Within GW (G0W0 from HSE06), Ga₂PN in No. 26 is found to have a calculated bandgap of 1.4 eV. Within DFT-HSE06, Fe₄Ir₂GaSn in No. 115 is found to have a calculated bandgap of 0.0 eV. Within optPBE-vdW, HfIrSb in No. 131 is found to have a calculated bandgap of 0.0 eV. Measurements on BiTaO4 (P-1) find a band gap of 3.06 eV (powder, UV-vis diffuse reflectance). Within DFT-HSE06, bismuth tantalate in No. 36 is found to have a calculated bandgap of 4.1 eV. AlNbO4 in P2/c was studied in GW (G0W0 from r²SCAN), where its calculated bandgap equals 5.0 eV. Within DFT-HSE06, YRu₂Cu₃ in No. 191 is found to have a calculated bandgap of 0.0 eV. Within DFT-HSE06, CuPd₄Se in No. 12 is found to have a calculated bandgap of 0.0 eV. PrScSb in No. 139 was studied in DFT-r2SCAN, where its calculated bandgap equals 0.0 eV. Within DFT (LDA), KRb₅Ag₂Br₄ in No. 12 is found to have a calculated bandgap of 1.8 eV. Within rVV10+U, LaAgAuGa₂ in No. 129 is found to have a calculated bandgap of 0.0 eV. CdTiSi₂O₇ in No. 5 was studied in DFT-PBEsol, where its calculated bandgap equals 2.9 eV. Within GW (G0W0 from HSE06), Si2SO3 in P1 (P1 order with 42% unlike pairs) is found to have a calculated bandgap of 7.4 eV.